* Al1 As3 Lu2 in P-6m2: PET-MAD-S 1.6 (machine-learned potential) (remark: without LO-TO splitting) maximum zone-center phonon frequency (no LO-TO splitting) 299 cm-1
* Ge1 Si1 in P3m1, +3.6% uniaxial strain along [11-20]: PBEsol (remark: without LO-TO splitting) maximum zone-center phonon frequency (no LO-TO splitting) 468 cm-1 [observed: Si0.5Ge0.5 (diamond-type random alloy, Fd-3m): highest zone-centre phonon = 490 cm⁻¹ (film, 300 K, Raman scattering)]
* Al2 Co1 Cu1 in Fm-3m: PBEsol (remark: without LO-TO splitting) maximum zone-center phonon frequency (no LO-TO splitting) 331 cm-1
* TlI (thallium iodide), sheet, +2% biaxial strain in its plane: PBE (remark: without LO-TO splitting) maximum zone-center phonon frequency (no LO-TO splitting) 87 cm-1
* Hg1 Se2 Sn1 in P-4m2: PET-OMAD-S (machine-learned potential) (remark: without LO-TO splitting) maximum zone-center phonon frequency (no LO-TO splitting) 151 cm-1
* Nb1 Si4 W1 in Amm2: PET-OMat-S (machine-learned potential) (remark: without LO-TO splitting) maximum zone-center phonon frequency (no LO-TO splitting) 375 cm-1
* BaSrTi2O6 (BST50) in P4mm, +2.4% uniaxial strain along [100], other dimensions held: PBE (remark: without LO-TO splitting) maximum zone-center phonon frequency (no LO-TO splitting) 772 cm-1
* TiN (titanium nitride), +2% uniaxial strain along [001]: PET-OMat-S (machine-learned potential) (remark: without LO-TO splitting) maximum zone-center phonon frequency (no LO-TO splitting) 496 cm-1